{"compound": "WCrO6", "system": "sheet", "method": "SevenNet-0 (machine-learned potential)", "lowest optical phonon at the zone centre (negative if imaginary) [cm⁻¹]": -98.05}
{"compound": "HfSi₂C₃", "space_group": "P3m1", "method": "GGA-PBEsol", "hole mass (harmonic mean over directions) [m_e]": 0.614}
{"compound": "TlAlH₄", "space_group": "P4/mmm", "method": "r2SCAN0", "theoretical band gap [eV]": 1.58}
{"compound": "SiC", "space_group": "P6₃/mmc", "system": "[112̄0] axis strained uniaxially by -1%", "method": "non-SCC DFTB (tight binding)", "energy relative to the unstrained cell [meV/atom]": 1.407, "uniaxial stress, positive in tension [GPa]": -3.934}
{"compound": "TiWSe2", "space_group": "P-3m1", "method": "PET-OMat-S (machine-learned potential)", "shear modulus (Hill average) [GPa]": 81.47, "Young's modulus (Hill average) [GPa]": 205.9, "elastic constant C11 [GPa]": 210.8, "elastic constant C12 [GPa]": 83.55, "elastic constant C13 [GPa]": 122.6, "elastic constant C33 [GPa]": 246.6}
{"compound": "Mn₅O₈", "space_group": "C2/m", "system": "[010] axis strained uniaxially by -1.2%", "expt.": "unstrained Mn5O8 (C2/m): volume 10.42 Å³/atom (diffraction)", "method": "GGA-PBEsol", "remark": "doubtful: this method may have relaxed the cell to another structure than the given one", "volume [Å³ per atom]": 9.9}
{"compound": "cubic CsGeCl₃", "space_group": "Pm3̄m", "method": "MS2", "volume [Å³ per atom]": 29.2}
{"compound": "cubic perovskite PbZrO₃", "method": "WC", "theoretical band gap [eV]": 2.24}